Calculated properties

compound  space group  case  theory  remark  volume per atom [Å³ per atom]  experiment
Al3NiC3  R-3m  random solid solution  r2SCAN  -  11.2  -
Ga0.933Ru0.067P  F-43m  random alloy  r2SCAN  -  20.1  -
KTlCdTe2  C2/m  -  r2SCAN+rVV10  -  36.3  -
Pd0.746Pt0.254  Fm-3m  random alloy  r2SCAN  -  15.0  -
Cu2CdSi0.625Ge0.375S4  Pmn21  random solid solution  r2SCAN  -  19.4  -
GaSe  C2/m  -  r2SCAN+rVV10  -  24.7  GaSe (P63/mmc): volume = 24.24 Å³/atom (diffraction)
HgNp2Br8  C2/m  -  r2SCAN+rVV10  -  34.3  -
Ca4BiSbO  I4/mmm  random alloy  r2SCAN+rVV10  -  25.7  -
Sb2S0.75Se2.25  Pnma  random solid solution  r2SCAN+rVV10  -  27.1  -
MgZnBi  C2/m  -  r2SCAN+rVV10  -  24.8  -
ThIBr3  C2/m  -  r2SCAN+rVV10  -  38.5  -
V3Se3Te  C2/m  random solid solution  r2SCAN  -  20.6  -
CaNi2P2  I4/mmm  -  r2SCAN  -  14.1  -
stannite copper cadmium germanium selenide  -  -  r2SCAN  -  23.1  -
AuVO4  Cc  -  r2SCAN+rVV10  -  15.0  -
Hf2V4Fe3C3  C2/c  -  r2SCAN  -  12.2  -
Ca4Ag3Bi  R-3m  -  r2SCAN  -  26.8  -
V0.5Ti0.5O2  Pmma  random solid solution  r2SCAN+U  The cell didn't keep the structure that is given, since the atoms of one kind of site moved 0.16 Å together, so its values are those of a distorted form  10.2  -
Zr0.9Hf0.1O2  P21/c  random solid solution  r2SCAN  -  11.8  -
U2PtC2  I4/mmm  -  r2SCAN  -  15.9  -
Pt3Ge0.75Al0.25  I4/mcm  random alloy  r2SCAN  The cell didn't keep the structure that is given, since the atoms of one kind of site moved 0.17 Å together, so its values are those of a distorted form  15.2  -
La2MgPtO6  P21/c  -  r2SCAN  -  12.5  -
Ag2CdSnSe2S2  Fmm2  -  r2SCAN+rVV10  -  25.8  -
FeB2O4  P-1  -  r2SCAN+U  -  8.1  -